Simulation summary

[GGA-PBEsol] Li2BeSiO4 (Pc), +0.75% uniaxial strain along [010]: E_strain = 0.210 meV per atom, σ_uniaxial (tensile > 0) = 1.299 GPa
[rigid-ion Morse (force field)] cubic strontium titanium trioxide (remark: without LO-TO splitting): ω_max(Γ) = 689 1/cm [expt.: highest zone-centre phonon 546 cm⁻¹ (cubic perovskite, earlier experimental reports)]